Simulation summary

Ra3RuO7 in #127
functional: r2SCAN meta-GGA
remark: the magnetic order is undecided
largest atomic moment: 0.15 μB
magnetisation: 0.00 T
size of the spin polarisation at Fermi level: 90 %
lead of parallel spins over the best other order: 1 meV per magnetic atom

Mg3Ga2S6 in #146
functional: r2SCAN meta-GGA
computed band gap: 2.57 eV

CoPdSb2 in #164, (01-11) face
functional: r2SCAN+rVV10
surface energy: 1.29 J/m²

Ag2CuCoO4 in #10, spin-unpolarized
functional: r2SCAN meta-GGA
energy of formation: -0.72 eV per atom

Os2NbGa in #225, (211) face
functional: r2SCAN meta-GGA
work function: 4.25 eV

Y4ThAs5 in #71
functional: isotropic Eliashberg theory in r2SCAN
superconducting temperature by isotropic Eliashberg theory: 0.0 K

CsSbO3 in #148
functional: r2SCAN+rVV10
density: 5.43 g/cm³
energy above competing phases: -1 meV/atom
cohesive energy: 4.19 eV/atom

In5As3Se3 in #8, temperature: 300
functional: Boltzmann equation in r2SCAN+rVV10
mean lattice thermal conductivity in r2SCAN with dispersion forces at 300 K: 5.1 W/(m K)
lattice thermal conductivity in its worst direction at 300 K by the Boltzmann equation in r2SCAN: 4.12 W/(m K)
ratio of the best direction's lattice thermal conductivity to the worst's at 300 K by the Boltzmann equation in r2SCAN: 1.40
mean width of the phonons, as a share of their frequency, at 300 K by the Boltzmann equation in r2SCAN: 1.00 %
share of the lattice thermal conductivity that is tunnelling between modes at 300 K by the Boltzmann equation in r2SCAN: 1.00 %

SrPd2Ga2 in #129
functional: anisotropic Eliashberg theory in r2SCAN
superconducting temperature by anisotropic Eliashberg theory in r2SCAN, with any correction for spin-orbit coupling: 1.5 K

Ba2CaP2 in #14
functional: HSE06 hybrid DFT
lattice thermal conductivity along a at 300 K by the Boltzmann equation in HSE06: 0.77 W/(m K)
lattice thermal conductivity along b at 300 K by the Boltzmann equation in HSE06: 0.93 W/(m K)
lattice thermal conductivity along c at 300 K by the Boltzmann equation in HSE06: 0.91 W/(m K)
free path beyond which half of the heat is carried at 300 K by the Boltzmann equation in HSE06: 11.1 nm
mean lattice thermal conductivity with one isotope of each element at 300 K by the Boltzmann equation in HSE06: 0.87 W/(m K)
share of the heat-carrying phonons' scattering that is by four-phonon collisions at 300 K by the Boltzmann equation in HSE06: 10.2 %

wolframite-type manganese molybdate in #13
functional: Boltzmann equation in r2SCAN+U
remark: without scattering by spins
ratio of the best direction's lattice thermal conductivity to the worst's at 300 K by the Boltzmann equation in r2SCAN+U: 2.62
lattice thermal conductivity in its worst direction at 300 K by the Boltzmann equation in r2SCAN+U: 2.72 W/(m K)
mean lattice thermal conductivity in r2SCAN+U at 300 K: 4.80 W/(m K)

Pb2(BO3)Br in #150
functional: HSE06 hybrid DFT
computed least direct gap: 4.40 eV
computed band gap with spin-orbit coupling: 3.91 eV
density: 6.18 g/cm³
energy above competing phases: -34 meV/atom
expt.: band gap 3.33 eV (UV absorption edge)

CsP3O8 in #147
functional: r2SCAN+rVV10
density: 3.61 g/cm³
energy above competing phases: -3 meV/atom
cohesive energy: 5.16 eV/atom

Bi2TiO5 in #36
functional: r2SCAN meta-GGA
density: 7.31 g/cm³
energy above competing phases: 14 meV/atom
cohesive energy: 5.00 eV/atom

Zr4TcZn3 in P4/mmm
functional: G0W0@r2SCAN
lifetime of electrons at 2 eV by G0W0: 6.9 fs
inelastic mean free path of electrons at 2 eV by G0W0: 2.0 nm
inelastic mean free path of electrons at 5 eV by G0W0: 0.5 nm
lifetime of holes at 2 eV by G0W0: 5.2 fs
inelastic mean free path of holes at 2 eV by G0W0: 1.3 nm

Ti3PtN in #63, (001) face
functional: r2SCAN meta-GGA
surface energy: 2.35 J/m²

Hf5Ge2Sb2 in Cmce
functional: r2SCAN, from the optical spectrum
plasma energy of the free electrons: 2.23 eV

CaBeGe in #187
functional: r2SCAN meta-GGA
spin polarisation of the current, negative for the minority spin: 0.00 %
lowest plasma frequency of any direction: 2.46 eV
highest plasma frequency of any direction: 3.74 eV
resistivity times mean free path: 23.4 10⁻¹⁶ Ω m²
resistivity times mean free path, along the best axis: 20.2 10⁻¹⁶ Ω m²
resistivity times mean free path, along the worst axis: 34.0 10⁻¹⁶ Ω m²

cubic KClO4 in F-43m
functional: r2SCAN meta-GGA
electronic permittivity by r2SCAN: 2.04

MgHgSe2 in Pmn21, temperature: 600, bands: hse06, carriers: electrons, doping: 19
functional: strained cells' stresses (r2SCAN+rVV10)
longitudinal modulus, as AMSET was given it: 71 GPa

Ba2Sr3CaMg2Si4O16 in #156
functional: HSE06 hybrid DFT
computed band gap: 6.64 eV

Fe2Ni3 in #139
functional: r2SCAN, quasi-harmonic to first order
mean linear thermal expansion at 300 K by r2SCAN: 12.15 10⁻⁶/K
mean linear thermal expansion from 300 to 1000 K by r2SCAN: 13.0 10⁻⁶/K
mean Grüneisen parameter at 300 K by r2SCAN: 2.02
thermal pressure coefficient at 300 K by r2SCAN: 7.07 MPa/K

Ca2Sn3O8 in #12
functional: r2SCAN meta-GGA
lattice thermal conductivity along a at 300 K by the Boltzmann equation in r2SCAN: 8.23 W/(m K)
lattice thermal conductivity along b at 300 K by the Boltzmann equation in r2SCAN: 11.40 W/(m K)
lattice thermal conductivity along c at 300 K by the Boltzmann equation in r2SCAN: 12.80 W/(m K)
free path beyond which half of the heat is carried at 300 K by the Boltzmann equation in r2SCAN: 68.7 nm
mean lattice thermal conductivity with one isotope of each element at 300 K by the Boltzmann equation in r2SCAN: 10.70 W/(m K)
share of the heat-carrying phonons' scattering that is by four-phonon collisions at 300 K by the Boltzmann equation in r2SCAN: 2.9 %

Zr6MoZn5 in #65
functional: r2SCAN, for the best-conducting or the mean polarisation
remark: above a zero of ε1 at 0.61 eV that is too damped to count
energy of the lowest plasmon for the best-conducting or the mean polarisation: 15.75 eV

Mo3Ir in #223, (210) face
functional: r2SCAN meta-GGA
work function: 4.47 eV

Rb2Mn3O4 in #72, (001) face
functional: r2SCAN meta-GGA
remark: may be polar
surface energy: 1.15 J/m²

TlAg(SeO4)2 in C2/m, (11-2) surface
functional: r2SCAN meta-GGA
surface energy: 0.37 J/m²

AgNpSe2 in #14
functional: HSE06 hybrid DFT
computed band gap: 1.43 eV

Ni6ZnSn in P-6m2
functional: r2SCAN meta-GGA
remark: the magnetic order is undecided
net moment: 0.00 μB per atom

Mg3Te2Se in #36
functional: r2SCAN+rVV10
density: 3.67 g/cm³
energy above competing phases: 13 meV/atom
cohesive energy: 3.36 eV/atom

MgBe2Se3 in #9
functional: TASK
computed excess of the least direct gap over the band gap in TASK: 0.28 eV

Ti8O13 in R-3
functional: r2SCAN meta-GGA
energy of formation: -3.19 eV per atom